When tetragonal Al2 La1 Lu1 O6 (I-42m) (+1.2% uniaxial strain along [001]) is calculated with PET-OMAD-S (machine-learned potential), the mean atomic volume is 10.5 Å³ per atom.
When trigonal ordered MgS₀.₈₇₅Se₀.₁₂₅ (P3m1) is calculated with SevenNet-l3i5 (machine-learned potential), the mean atomic volume is 23.6 Å³ per atom.
When cubic Fe₂GeS₄ (iron germanium sulfide) (Fd-3m) is calculated with DFT (PBEsol), the mean atomic volume is 15.9 Å³ per atom.
We ran SevenNet-0 (machine-learned potential) on La2AlLuO6 (Pm) and found that its mean atomic volume is 15.3 Å³ per atom.
We ran PET-OMat-S (machine-learned potential) on hexagonal Co6 Ge3 Mg1 Si3 (P-6m2) (-1.2% biaxial strain in the (0001) plane) and found that its mean atomic volume is 12.3 Å³ per atom.
We ran r2SCAN+rVV10 on WSeTe (R3m) and found that its mean atomic volume is 23.1 Å³ per atom.
When Cd3SeTe2 (P3m1) is calculated with PET-MAD-S 1.6 (machine-learned potential), the mean atomic volume is 33.1 Å³ per atom.
We ran DFT (PBEsol) on monoclinic Ni1 Pt7 (P2/m) (+1% biaxial strain in the (001) plane) and found that its mean atomic volume is 14.7 Å³ per atom.
When trigonal Fe1 Ni1 Pt1 (P3m1) (+1% biaxial strain in the (0001) plane) is calculated with optB86b-vdW, the mean atomic volume is 13.0 Å³ per atom.
When α-silicon nitride (-0.75% biaxial strain in the (0001) plane) is calculated with DFT (PBE), the mean atomic volume is 10.6 Å³ per atom. In the lab, unstrained Si3N4 (P31c) shows a volume of 10.49 Å³/atom (diffraction).
We ran DFT (PBE) on Cd3S2Se (I4/mmm) and found that its mean atomic volume is 21.8 Å³ per atom.
We ran DFT (PBE) on anatase titania (I4₁/amd) and found that its mean atomic volume is 11.7 Å³ per atom. Experiment gives TiO2 (I41/amd) a volume of 11.35 Å³/atom (298 K, diffraction).
When monoclinic Al1 La1 S8 Ta2 (Cm) is calculated with r2SCAN+rVV10, the mean atomic volume is 23.4 Å³ per atom.
When rhombohedral Al1 Ga1 In2 O6 (R3) is calculated with PBE+D3, the mean atomic volume is 11.2 Å³ per atom.
When corundum-type indium(III) oxide is calculated with PW91, the mean atomic volume is 13.1 Å³ per atom. Experiment gives it a volume of 12.61 Å³/atom (diffraction).
We ran DFT (PBE) on orthorhombic ordered Ge₀.₇₅Si₀.₂₅O₂ (Immm) and found that its mean atomic volume is 9.3 Å³ per atom.
When cubic Cu1 In1 Ni1 Sn1 (F-43m) is calculated with DFT (PBE), the mean atomic volume is 18.0 Å³ per atom.
We ran vdW-DF-cx on rhombohedral Cu3 F3 O4 P1 (R3) and found that its mean atomic volume is 14.0 Å³ per atom.
When tetragonal Al1 As3 Sb2 (I-4m2) is calculated with LAK, the mean atomic volume is 30.1 Å³ per atom.
We ran MEAM (force field) on FeCoMn2 (F-43m) and found that its mean atomic volume is 11.7 Å³ per atom.
We ran PET-MAD-S 1.6 (machine-learned potential) on cubic Nb1 W1 (Pm-3m) (at 8 GPa) and found that its mean atomic volume is 16.2 Å³ per atom.
When rhombohedral K1 Li1 O6 Ta2 (R3) is calculated with SevenNet-l3i5 (machine-learned potential), the mean atomic volume is 15.7 Å³ per atom.
We ran DFT (PBEsol) on orthorhombic Hf1 O6 Sn2 Ti1 (Amm2) (+1.2% uniaxial strain along [001]) and found that its mean atomic volume is 13.4 Å³ per atom.
When tetragonal F2 Nb1 S1 (P4/mmm) (-4.5% biaxial strain in the (001) plane) is calculated with revPBE, the mean atomic volume is 18.4 Å³ per atom.